{"formula": "rhombohedral CGeSi₂", "sg": "R3m", "case": "+0.5% biaxial strain in the (0001) plane", "xc": "PET-OMat-S (machine-learned potential)", "cell volume per atom [A^3/atom]": 15.4}
{"formula": "hexagonal MnTe₂Zr₆", "sg": "P6̄2m", "case": "-1.5% biaxial strain in the (10-10) plane", "xc": "DFT (PBE)", "cell volume per atom [A^3/atom]": 21.1}
{"formula": "hexagonal Hf₅Sc", "sg": "P6̄2m", "case": "at 4 GPa", "xc": "PET-MAD-S 1.6 (machine-learned potential)", "cell volume per atom [A^3/atom]": 21.7}
{"formula": "Mo3Ir", "sg": "Pm-3n", "case": "-1.2% biaxial strain in the (001) plane", "xc": "DFT (PBEsol)", "cell volume per atom [A^3/atom]": 14.8}
{"formula": "rutile GeO₂", "case": "+0.75% biaxial strain in the (110) plane", "xc": "DFT (PBE)", "cell volume per atom [A^3/atom]": 9.9, "experiment": "unstrained GeO2 (P42/mnm): volume 9.26 Å³/atom (diffraction)"}
{"formula": "trigonal C₃Nb₂Ta", "sg": "P3̄m1", "case": "+2.4% uniaxial strain along [0001]", "xc": "DFT (PBE)", "cell volume per atom [A^3/atom]": 11.4}
{"formula": "Na3Sb", "sg": "Pmm2", "xc": "DFT (r2SCAN)", "cell volume per atom [A^3/atom]": 28.3, "experiment": "Na3Sb (P63/mmc): volume 29.48 Å³/atom (diffraction)"}
{"formula": "orthorhombic ordered Ti₀.₇₅Hf₀.₂₅Si", "sg": "Pmmm", "xc": "DFT (PBE)", "cell volume per atom [A^3/atom]": 15.5}
{"formula": "hexagonal ordered GaSe₀.₅S₀.₅", "sg": "P6̄m2", "xc": "PBE+D3(BJ)", "cell volume per atom [A^3/atom]": 23.0}
{"formula": "tetragonal SiTa₂", "sg": "I4/mcm", "xc": "DFT (PBE)", "cell volume per atom [A^3/atom]": 16.2}
{"formula": "rhombohedral ordered PbS₀.₅Se₀.₅", "sg": "R3̄m", "xc": "PET-MAD-S 1.6 (machine-learned potential)", "cell volume per atom [A^3/atom]": 28.1}
{"formula": "InGa4AsSb4", "sg": "R3m", "xc": "DFT (PBE)", "cell volume per atom [A^3/atom]": 30.0}